Bi₂LaFeO₆ [R3, No. 146] | WC (remark: doubtful) | electron band mass 4.09 m₀
TiP₂O₇ (titanium(IV) pyrophosphate) [Pa3̄, No. 205], As-on-P substitution, on 1 of 8 sublattice sites | LDA (remark: doubtful: it includes the strain energy of another functional's geometry) | ΔE_sub 4.7 eV
hexagonal sodium antimonide | HSE03 | calculated largest Eg near the Fermi energy 0.937 eV | calculated HOMO-LUMO gap 0.937 eV [lab value: band gap 1.1 eV (hexagonal, Na3As type, n-type)]
Pb₃S₂Se [C2/m, No. 12] | PW91 (remark: doubtful: it includes the strain energy of another functional's geometry) | enthalpy of formation -0.6 eV/atom
ZrSSe, neutral S vacancy (site 2 of 3) in a sheet, 24-atom cell | HSE06 (remark: doubtful: the k-mesh, or the interpolation on it, may be too coarse) | E_vac − E_CBM 4.7 eV
PbSiGe₂ [I4̄2d, No. 122] | LAK | DOS within ~0.4 eV of EF 0.053 states/eV per atom
MoN (molybdenum mononitride) [P3m1, No. 156], neutral N vacancy defect, supercell of 36 atoms | PBEsol | DOS within ~0.4 eV of EF 0.475 states/eV per atom
Sc₂O₃ (scandium(III) oxide) [R3̄c, No. 167], As-on-O substitution, on 1 of 24 sublattice sites | r2SCANh | calculated HOMO-LUMO gap 1.739 eV | M_tot per cell 1 μB | largest atomic spin magnetic moment 0.338 μB
Ni₂Cu (100) surface [I4/mmm, No. 139], 4.9-Å-thick slab | PBE (remark: doubtful: it includes the strain energy of another functional's geometry) | γ_surf 2.5 J/m²
BP, sheet | r2SCANh | E_vac − E_CBM 4.0 eV
6H-ZnS [P63mc] | PBEsol | atomic volume 19 Å³/atom [lab value: ZnS (8-layer polytype, P63mc): volume 19.71 Å³/atom (diffraction)]
HfZrSSe₃ [P3m1, No. 156], Bi-on-Se substitution (site 1 of 3), on 1 of 12 sublattice sites | HSE06 (remark: doubtful: the moment doesn't fit the electron count, so bands are partly filled on this k-mesh) | calculated HOMO-LUMO gap 0.000 eV | M_tot per cell 0.500 μB | largest atomic spin magnetic moment 0.072 μB